[HSE06@PBE] h-BN (P63/mmc), +2% biaxial strain in the (0001) plane: calculated smallest direct gap = 4.675 eV; vs measured: BN (hexagonal (layered), P63/mmc): smallest direct gap = 6.42 eV (film, 300 K, photocurrent excitation spectroscopy)
[DFT-PBEsol] Ge4Si (Imma, No. 74): calculated smallest direct gap = 0.237 eV; vs measured: Si0.2Ge0.8 (hexagonal (lonsdaleite, 2H) random alloy, P63/mmc): band gap = 0.57 eV (nanostructure, 4 K, photoluminescence)
[DFT (LDA)] MgZn5O6 (P31m), -2.25% biaxial strain in the (0001) plane: calculated smallest direct gap = 1.039 eV
[PBE+D3] Al2As3GaIn3P3 (Cm, No. 8), -2% axial strain in the [001] direction: calculated smallest direct gap = 1.062 eV
[WC] KLaS4Si (P21/m, No. 11), (001) biaxial strain, ε = +2.4%: calculated smallest direct gap = 2.776 eV
[LAK] GeO4Si (P2, No. 3): calculated smallest direct gap = 5.080 eV
[GW (G0W0@PBE)] O4SiSn (Cmmm, No. 65), in the GeSiO4 lattice: calculated smallest direct gap = 6.727 eV
[HSE06+D3(BJ)-ATM] N2OSiSn (Cc, No. 9): calculated smallest direct gap = 3.896 eV